Within DFT (r2SCAN), TiFeCoGe (space group F-43m, #216) is found to have a compression modulus of 183 GPa. Within DFT (r2SCAN), auricupride (Cu3Au) is found to have a compression modulus of 161 GPa. Experiment gives it a bulk modulus of 152 GPa. TbFe2Al (space group P-3m1) was studied in DFT (r2SCAN), where its compression modulus equals 93 GPa. Sc5Ga2Sb (space group I4/mcm) was studied in r2SCAN+rVV10, where its compression modulus equals 80 GPa. Within r2SCAN+rVV10, Fe4Co5 (space group I4/mmm) is found to have a compression modulus of 206 GPa. RbBrF4 (space group I4/mcm, #140) was studied in r2SCAN+U, where its compression modulus equals 21 GPa. Ca12Ag5In (space group Immm, #71) was studied in DFT (r2SCAN), where its compression modulus equals 28 GPa. Within r2SCAN+rVV10, NdBi3 (space group I4/mmm, #139) is found to have a compression modulus of 60 GPa. Within r2SCAN+rVV10, La5AsS4 (space group I4/mmm, #139) is found to have a compression modulus of 84 GPa. Within r2SCAN+rVV10, ZnSc2O4 (space group Fd-3m) is found to have a compression modulus of 169 GPa. ZrTaN (space group P4/nmm) was studied in DFT (r2SCAN), where its compression modulus equals 233 GPa. LuAcO3 (space group Pnma, #62) was studied in DFT (r2SCAN), where its compression modulus equals 149 GPa. Within DFT (r2SCAN), SrGaAlS4 (space group P4/nbm, #125) is found to have a compression modulus of 39 GPa. Within DFT (r2SCAN), Zr2BN (space group R-3m, #166) is found to have a compression modulus of 209 GPa. Within DFT (r2SCAN), Sr3AlSbO7 (space group I4mm, #107) is found to have a compression modulus of 121 GPa. Within DFT (r2SCAN), TcCo2In8 (space group Cmmm) is found to have a compression modulus of 77 GPa. Na2VO3 (space group C2/m, #12) was studied in r2SCAN+rVV10, where its compression modulus equals 107 GPa. La4P3S (space group Cmmm) was studied in r2SCAN+rVV10, where its compression modulus equals 81 GPa. Within DFT (r2SCAN), TcAl6 (space group Cmcm, #63) is found to have a compression modulus of 117 GPa. spiroffite (Mn2Te3O8) was studied in r2SCAN+rVV10, where its compression modulus equals 49 GPa. Within DFT (r2SCAN), Hf2ZrN4 (space group Cmcm, #63) is found to have a compression modulus of 246 GPa. AgAlSiTe4 (space group I-4) was studied in r2SCAN+rVV10, where its compression modulus equals 35 GPa. Within DFT (r2SCAN), Pt4Cu3Ge (space group P4/mmm, #123) is found to have a compression modulus of 204 GPa. Within DFT (r2SCAN), RbAc3Pt8 (space group R3m, #160) is found to have a compression modulus of 128 GPa. Within DFT (r2SCAN), AgCdInS3 (space group Cm) is found to have a compression modulus of 59 GPa. Within r2SCAN+rVV10, Bi3ScSe6 (space group P2_1/m, #11) is found to have a compression modulus of 40 GPa. Within DFT (r2SCAN), Sc2AgSe (space group P63/mmc) is found to have a compression modulus of 79 GPa. Heusler LiNi2Ge was studied in DFT (r2SCAN), where its compression modulus equals 148 GPa. LaPt3Zn2 (space group P6/mmm) was studied in DFT (r2SCAN), where its compression modulus equals 155 GPa. Ti2MoIr (space group Fm-3m, #225) was studied in DFT (r2SCAN), where its compression modulus equals 221 GPa. Ca2BiCrO6 (space group Cmc2_1, #36) was studied in r2SCAN+U, where its compression modulus equals 73 GPa. Within r2SCAN+rVV10, InSnSe3 (space group P-31m, #162) is found to have a compression modulus of 30 GPa.